trigonal ordered Hg0.5Cd0.5Se (11-20) surface (P3m1), thickness t = 6.6 Å / HSEsol / electron affinity χ 4.26 eV
GaS, sheet / PBE+D4 / electron affinity χ 3.92 eV
monoclinic InS (C2/m), sheet, N = 2 layers / HSE06@PBE / electron affinity χ 3.59 eV
trigonal ordered Ga0.25Al0.75N (11-20) surface (P3m1), thickness t = 7.8 Å / HSE06@PBE / electron affinity χ 2.87 eV
monoclinic ordered Ge0.5Si0.5O2 (010) surface (Pc), thickness t = 15.3 Å / PBEsol / electron affinity χ 5.10 eV
GaAl2As3, (010) film, film thickness ~12 Å, {110}-oriented with respect to the parent cubic axes / revPBE / electron affinity χ 3.82 eV
skippenite (Bi2Se2Te) (R-3m), sheet, 2 layers / LDA / electron affinity χ 5.10 eV
orthorhombic CdSb2 (100) surface (Pna2_1), thickness t = 11.3 Å / PBE / electron affinity χ 3.60 eV
trigonal WSSe (P-3m1), sheet, N = 3 layers / vdW-DF-cx (remark: doubtful) / electron affinity χ 4.39 eV
chalcopyrite CuInSe2 (I-42d), (110) surface, 6.1 Å film / PBE / electron affinity χ 4.20 eV [experiment: CuInSe2 (chalcopyrite, I-42d): electron affinity 4.58 eV (300 K)]
Al2NP (P3m1), (11-20) surface, 5.2 Å film / PBEsol / electron affinity χ 4.05 eV
orthorhombic YNbO4 (010) surface (Imm2), thickness t = 13.2 Å / PBE / electron affinity χ 2.85 eV
rhombohedral AuAlTe2 (11-20) surface (R3m), thickness t = 4.5 Å / revPBE+D3(BJ) / electron affinity χ 3.35 eV
B1 PbTe (001) surface, thickness t = 9.7 Å / PBE / electron affinity χ 3.81 eV [experiment: PbTe (Fm-3m): electron affinity 4.6 eV (photoemission)]
tetragonal HfO2 (100) surface (P4_2/nmc), thickness t = 7.1 Å / HSE06@PBE / electron affinity χ 1.46 eV [experiment: HfO2 (phase not stated): electron affinity 2.5 eV]
rhombohedral NaTaN2 (11-20) surface (R-3m), thickness t = 9.3 Å / revTPSS / electron affinity χ 2.15 eV
rhombohedral ordered Mg0.5Cd0.5S0.5Te0.5 (11-20) surface (R3m), thickness t = 8.6 Å / PBEsol / electron affinity χ 3.99 eV
rock-salt ScN (Fm-3m), (001) surface, 6.8 Å film / WC / electron affinity χ 3.42 eV
CdSe, (10-10) film, thickness of about 15 Å, with substitution of the outermost Se by Te / PBEsol / electron affinity χ 4.52 eV
trigonal ZrSSe (P3m1), sheet, N = 5 layers / r²SCAN+D3(BJ) (remark: doubtful) / electron affinity χ 5.14 eV
orthorhombic Ta2O5 (010) surface (Cmmm), thickness t = 13.0 Å / r²SCAN+D3(BJ)-ATM / electron affinity χ 4.47 eV [experiment: Ta2O5 (phase not stated): electron affinity 3.3 eV]
monoclinic Ga4GeS8 (110) surface (C2/m), thickness t = 3.5 Å / HSEsol (remark: doubtful: the cells may differ in a second way, such as a distortion that only some of them made, so their differences needn't come from the stated change) / electron affinity χ 4.81 eV
Ga6Te2Se3S, sheet / LDA / electron affinity χ 4.15 eV
monoclinic Sn3S2Se4 (Cm), sheet, 1 layer thick / PBE+D3(BJ) (remark: doubtful) / electron affinity χ 5.11 eV
monoclinic ordered Ge0.8Si0.2 (100) surface (C2/m), film thickness: 17.1 Å, termination: H / PBE (remark: doubtful: the cell's symmetry or starting geometry may have kept it from a lower structure) / electron affinity χ 3.61 eV
HfZr3O8 (Immm), (010) surface, 10.4 Å film / PBEsol / electron affinity χ 4.49 eV
clinoenstatite-type MgGeO3 (001) surface, thickness t = 10.2 Å / PBE / electron affinity χ 3.64 eV
TiGeO4 (Cmmm), (010) surface, 13.0 Å film / PBE / electron affinity χ 6.34 eV
zinc-blende Sn0.5Ge0.5 (110) surface, film thickness: 6.6 Å, termination: H / PW91 / electron affinity χ 3.88 eV
monoclinic KAg3Se2 (110) surface (C2/m), thickness t = 12.7 Å / SCAN / electron affinity χ 3.22 eV
NiO2, neutral Ni-site vacancy in a sheet, in-plane strain ε_xx = ε_yy = -1.5%, 36 atoms per cell / HSE06 / electron affinity χ 7.64 eV
HPbOBr (Pnma), (100) surface, 10.9 Å film / HSE06 / electron affinity χ 3.40 eV